First-principles data

We ran GGA-PBEsol on Sn substituting for Ge (next to 2 Ge, 2 Ni and 4 Pd) in Pd3NiGe4 [Pm] (1 in 16) and found that its substitution energy is 0.14 eV.
We ran HSE on NbW2Rh3Al6 [Cmmm] and found that its density of states within about 0.4 eV of the Fermi level is 0.364 states/eV per atom, its shear modulus (Hill average) is 74.84 GPa, its Young's modulus (Hill average) is 198.4 GPa, its highest zone-centre vibration of the computed cell is 388.7 cm⁻¹, its energy of mixing from NbRhAl2 and WRhAl2 in the P4/mmm structure is -6.998 meV/atom and its Poisson's ratio (Hill average) is 0.325.
We ran HSE06+D3(BJ) on a neutral W vacancy defect (site 3 of 3) in W3MoS5Te3 [Cm, #8] (24-atom cell) (remark: doubtful) and found that its calculated widest gap near the Fermi level is 0.275 eV.
We ran GGA-PBEsol on YSc2S3 [P-3m1] and found that its density of states within about 0.4 eV of the Fermi level is 0.493 states/eV per atom.
When a neutral F vacancy defect (site 3 of 3) in CuZnF5 [C2/c, #15] (28-atom cell) is calculated with r²SCAN+D4 (remark: not the ground state), the calculated widest gap near the Fermi level is 2.682 eV and the calculated gap between filled and empty levels is 0.089 eV.
When the (110) LiTiSi2O6 pyroxene surface (12.6 Å film) is calculated with r²SCAN, the largest spin moment on one atom is 0.728 μB.
We ran GGA-PBEsol on the (11-20) CsNa5Bi2 surface [P3m1, #156] (5.4 Å film) and found that its ionization potential is 2.53 eV.
We ran r²SCAN on the (010) RbVO3 surface [Pbcm, #57] (17.0 Å film) and found that its surface energy is 0.26 J/m².
When undoped CaTa4O11 (P6322) is measured, the band gap is 4.5 eV (optical transmission). We ran revPBE0 on P substituting for O (site 3 of 3) in CaTa4O11 [P6322] (1 in 22) and found that its calculated widest gap near the Fermi level is 2.765 eV, its calculated gap between filled and empty levels is 2.765 eV, its net spin moment of the cell is 1 μB and its largest spin moment on one atom is 0.535 μB.
We ran HSE on the (100) LiCaBi surface [Pnma, #62] (7.7 Å film) and found that its electron affinity is 2.90 eV.
When an ultrathin sheet of W5S7Se3 [Cm, #8] (1 layer) is calculated with r²SCAN+D3(BJ) (remark: doubtful), the electron affinity is 3.75 eV.
When a neutral Cu antisite on the Fe site in CuMnFe4O8 [F-43m, #216] (28-atom cell, from the pure elements) is calculated with N12 (remark: doubtful: it includes the strain energy of another functional's geometry), the formation energy is 1.64 eV.
We ran HSE on a neutral C vacancy defect in Nb4AuSiC2 [P-6m2, #187] (32-atom cell) and found that its density of states within about 0.4 eV of the Fermi level is 0.399 states/eV per atom.
We ran HSEsol on LiAg2VS3Se [Cm, #8] (remark: doubtful: it includes the strain energy of another functional's geometry) and found that its energy of mixing from Ag3VS3Se and Li3VS3Se in the R3m structure is -12.89 meV/atom.
When K2Mg2AsSb [P4mm, #99] is calculated with HSE, the volume is 29.4 Å³ per atom.
When N substituting for S (site 2 of 3) in a sheet of HfPt2S3Se3 (1 in 9) is calculated with r²SCAN (remark: doubtful), the electron affinity is 5.38 eV.
When Sn3S4Se2 [R3] is calculated with MACE-MPA-0+D3(BJ) (machine-learned potential), the volume is 23.3 Å³ per atom.
We ran r²SCAN on a neutral As vacancy defect (next to 1 Al and 3 Ga) in Ga3Al5P4As4 [R3m, #160] (48-atom cell) and found that its mean outward shift of the defect site's first shell of neighbours is -0.278 Å and its largest shift of a host atom is 0.666 Å.
We ran LDA on substitutional Mo on the As site in enargite Cu3AsS4 (1 in 4) (remark: doubtful: it includes the strain energy of another functional's geometry) and found that its substitution energy is -1.22 eV.
We ran r²SCAN+rVV10 on Mo3Se2S2Te2 [Cm, #8] and found that its hole mass (harmonic mean over directions) is 0.995 m_e, its shear modulus (Hill average) is 33.25 GPa, its Young's modulus (Hill average) is 80.97 GPa, its energy of mixing from Mo3S4Te2 and Mo3Se4Te2 in the Cm structure is 7.316 meV/atom and its Poisson's ratio (Hill average) is 0.217.
When the (11-20) SrMgAuAg surface [R3m, #160] (9.4 Å film) is calculated with r²SCAN, the work function is 3.44 eV.
We ran r²SCAN on the (11-20) Hf4AuGaN2 surface [P-6m2, #187] (6.4 Å film) and found that its density of states within about 0.2 eV of the Fermi level is 0.556 states/eV per atom.
We ran vdW-DF-C09 on the (010) surface of Fe2Pt3Al [Cmmm] (17.5 Å film) and found that its density of states within about 0.2 eV of the Fermi level is 0.684 states/eV per atom, its spin polarisation near the Fermi level is -52.43 % and its largest spin moment on one atom is 3.099 μB.
In experiments on Fe3Ge (P63/mmc), the volume is 12.21 Å³/atom (diffraction). We ran vdW-DF-cx on Fe3Ge [Pm-3m] and found that its volume is 11.6 Å³ per atom.